DFT results

When AgAl$_{15}$Bi$_{8}$As$_{8}$ (C2, no. 5) is calculated with r2SCAN+rVV10, the bulk modulus is 57 GPa.

We ran r2SCAN+rVV10 on Ca3MgSe4 (P4/mmm) and found that its shear modulus is 38 GPa and its Young's modulus is 94 GPa.

When MgSnAsP (Cc) is calculated with r2SCAN meta-GGA, the formation energy is -0.4 eV per atom.

We ran r2SCAN meta-GGA on MgPdSn (F-43m) and found that its net magnetic moment is 0.0 μB per atom.

When a neutral Ca-site vacancy (VCa) in Ca$_{2}$Pd$_{2}$Al (C2/c, no. 15) is calculated with r2SCAN meta-GGA, the change of the net moment by a vacancy is 0.00 μB.

We ran HSE06 hybrid DFT on monoclinic Lu2O3 (C2/m) and found that its calculated band gap is 5.7 eV. As measured, Lu2O3 (cubic, Ia-3) has a band gap of 5.8 eV.

We ran r2SCAN+rVV10 on the (103) face of LaPd$_{2}$Sb$_{2}$ (P4/nmm, no. 129) and found that its surface energy is 1.1 J/m².

We ran r2SCAN meta-GGA on a neutral Li-site vacancy (VLi) in orthorhombic lithium superoxide (under lithium-rich conditions) and found that its formation energy is 3.7 eV.

We ran r2SCAN meta-GGA on PrNi$_{2}$Pt$_{3}$ (P6/mmm, no. 191) and found that its volume is 17 Å³ per atom.

We ran r2SCAN meta-GGA on Ni7Pt4 (P-1) and found that its bulk modulus is 213 GPa.

We ran HSE06 hybrid DFT on InGa3N4 (Pmn21) and found that its calculated least direct gap is 2.39 eV. In the lab, In0.25Ga0.75N (alloy, wurtzite, P63mc) shows a band gap of 2.71 eV (film, spectroscopic ellipsometry).

We ran r2SCAN meta-GGA on MgHfAu$_{4}$ (C2/m, no. 12) and found that its formation energy is -0.6 eV per atom.

When Ni2Ir (Cmcm) is calculated with r2SCAN+rVV10 (remark: the magnetic order is undecided), the net magnetic moment is 0.6 μB per atom.

We ran HSE06 hybrid DFT on Rb$_{2}$MnF$_{8}$ (Pnma, no. 62) and found that its calculated least direct gap is 2.10 eV and its calculated band gap with spin-orbit coupling is 2.10 eV.

We ran a hybrid's calculation of manganese's light (HSE06 ΔSCF on r2SCAN+U's structure, scaled to measurement) on Mg$_{2}$ZnS$_{3}$ (Cc, no. 9) and found that its energy of Mn²⁺'s emission is 2.181 eV.

We ran r2SCAN+rVV10 on the (201) surface of Sr3CdO (P4/mmm) and found that its work function is 2.8 eV.

We ran r2SCAN meta-GGA on inverse spinel magnesium gallium oxide (Imma, no. 74) and found that its bulk modulus is 197 GPa. As measured, MgGa2O4 (spinel, Fd-3m) has a bulk modulus of 192 GPa (single crystal, 298 K, calculated from measured stiffnesses).

When the (112) face of Zr$_{5}$N$_{2}$ (C2/c, no. 15) is calculated with DFT (PBEsol), the surface energy is 2.0 J/m².

We ran r2SCAN meta-GGA on interstitial Al in SrNb4O6 (P4/mmm) and found that its binding energy of one added Al atom is -2.21 eV, its voltage for one added Al atom is -0.74 V, its volume that one added Al atom takes up is 11.8 Å³ and its change of the cell's net moment with one Al atom added is 0.00 μB.

We ran r2SCAN meta-GGA on Sr$_{4}$Co$_{3}$O$_{10}$ (P2$_{1}$/c, no. 14) and found that its shear modulus is 59 GPa and its Young's modulus is 151 GPa.

When a neutral In vacancy in Ti2InN (P63/mmc) is calculated with r2SCAN meta-GGA, the change of the net moment by a vacancy is 0.00 μB.

We ran HSE06 hybrid DFT on AgZn$_{2}$InS$_{4}$ (I$\bar{4}$2m, no. 121) and found that its volume is 22 Å³ per atom.

We ran r2SCAN meta-GGA on Ti$_{3}$Ni$_{2}$Zn$_{3}$ (P$\bar{6}$2m, no. 189) and found that its elongation of the equilibrium shape is 1, its flatness of the equilibrium shape is 1.066, its share of the equilibrium shape on its main form of face is 33 %, its mean surface energy of the equilibrium shape is 1.85 J/m², its formation energy of a 5 nm particle is -0.105 eV per atom and its sphericity of the equilibrium shape is 0.97.

When the (001) face of YCu$_{6}$Al$_{6}$ (Immm, no. 71) is calculated with r2SCAN meta-GGA, the surface energy is 1.6 J/m².